How well do first-principles methods describe KNaNbOF5 (P4/nmm)?

Lattice constant c: calculated: r2SCAN 8.486 Å | experiment: 8.511 Å (single crystal, 100 K, single-crystal X-ray diffraction)
Lattice constant a: calculated: r2SCAN 5.9 Å | experiment: 5.914 Å (single crystal, 100 K, single-crystal X-ray diffraction)
Highest zone-center phonon (calculated without LO-TO splitting): calculated: r2SCAN 978 cm⁻¹ | experiment: 975 cm⁻¹ (ATR infrared spectroscopy)